{"formula": "Fe2Pt3PdNi2", "sg": "Pmm2", "xc": "PBEsol", "lattice parameter a [Å]": 3.725, "b-axis lattice constant [Å]": 3.779, "lattice parameter c [Å]": 7.450, "volumetric mass density [g cm⁻³]": 14.58, "average distance from each atom to its closest neighbor [Å]": 2.589, "minimum first-shell distance around Pd [Å]": 2.605}
{"formula": "M-YTaO4", "sg": "C2/c", "experiment": "optical gap 5.0 eV (single crystal, absorption edge from Tauc plots of polarized transmittance)", "xc": "PBEsol", "calculated minimum direct band gap [eV]": 4.119}
{"formula": "Ba2BiTaO6", "sg": "R-3", "experiment": "Ba2BiTaO6 (R-3): band gap 3.2 eV (film, 40 nm, optical absorption)", "xc": "HSE06@PBE", "calculated minimum direct band gap [eV]": 3.696}
{"formula": "elpasolite-type Cs2AgInF6", "xc": "PBEsol", "remark": "doubtful", "hole effective mass m_h* harmonically averaged over directions [m0]": 1.850}
{"formula": "CrPSe4", "case": "sheet, on the lattice of CrPS4", "xc": "PBE", "calculated band gap [eV]": 0.21}
{"formula": "AgAl", "sg": "P-6m2", "xc": "PBE", "density of states within about 0.2 eV of the Fermi energy [states/eV per atom]": 0.247, "mean magnitude of the group velocity on the Fermi surface [10⁵ m/s]": 10.22}
{"formula": "WCo3", "sg": "P63/mmc", "case": "on the lattice of WRu3", "xc": "PBE", "density of states within about 0.2 eV of the Fermi energy [states/eV per atom]": 0.863, "electron spin polarization in an energy window around E_F [%]": -6.59, "maximum atom-resolved spin moment [Bohr magnetons]": 0.646}
{"formula": "PtCu", "sg": "Cmmm", "xc": "PW91", "calculated band gap [eV]": 0.00}
{"formula": "Pb2HfTaO6", "sg": "P4/mmm", "xc": "MACE-MPA-0 (machine-learned potential)", "Hill-averaged shear modulus G_H [GPa]": 64.65, "Hill-averaged Young's modulus [GPa]": 171.9, "C11 [GPa]": 299.0, "C12 [GPa]": 99.46, "C13 [GPa]": 104.5, "C33 [GPa]": 294.7}
{"formula": "Ga3AlO6", "sg": "Cm", "case": "+1.5% uniaxial strain along [001]", "xc": "PBEsol", "hole effective mass m_h* harmonically averaged over directions [m0]": 3.849, "strain energy E_s [meV/atom]": 1.596, "σ_uniaxial (tensile > 0) [GPa]": 3.406}
{"formula": "BiSbSeTe2", "case": "free-standing 2D crystal, -3% biaxial strain in its plane", "xc": "PBEsol", "average distance from each atom to its closest neighbor [Å]": 2.971, "thickness excluding van der Waals radii [Å]": 7.346, "minimum first-shell distance around Te [Å]": 2.945, "largest Te–ligand distance in the first coordination shell [Å]": 2.997}
{"formula": "PrAuPb", "sg": "P63/mmc", "xc": "PBE", "average volume per atom [Å3/atom]": 26.8}